Compound  Space group  Method  Remark  Volume [Å³ per atom]  lab value
BaIrGaO6  P312, No. 149  MACE-MPA-0 (machine-learned potential)  -  16  -
Zr2InN  Cmcm, No. 63  PBEsol  -  17  -
CoPt2Ni  R-3m, No. 166  MACE-MPA-0 (machine-learned potential)  -  14  -
Sc3RuGa2Al2Zn  Amm2  PET-MAD-S 1.6 (machine-learned potential)  -  17  -
Li2ZnSi  F-43m  PBEsol  -  13  Li2ZnSi (P-3m1): volume 16.06 Å³/atom (diffraction)
FeCo2B  Pna2_1, No. 33  PET-OMat-S (machine-learned potential)  -  10  -
α-Cu3V2O8  P-1, No. 2  PBEsol  doubtful  12  volume 11.98 Å³/atom (diffraction)
V2OH2F2  C2/c, No. 15  PET-OMat-S (machine-learned potential)  -  12  -
InGeTe  R-3m, No. 166  PBEsol+D3(BJ)  -  30  -
Cu2GeSeS2  Cc, No. 9  r²SCAN+D3(BJ)-ATM  -  19  -
ScRhAs  P-62m, No. 189  MACE-MPA-0 (machine-learned potential)  -  17  -
MgIn2SiO6  I4/m, No. 87  MACE-MPA-0 (machine-learned potential)  -  10  -
GeScGaTe4  I-4, No. 82  MS1  -  36  -
Mn16SiGe  C2/m, No. 12  SevenNet-l3i5 (machine-learned potential)  -  11  -
ZrTa5Ir2  P-4m2, No. 115  PBEsol  -  17  -
K3Mg2ZnAs3O12  C2, No. 5  MACE-MPA-0 (machine-learned potential)  -  18  -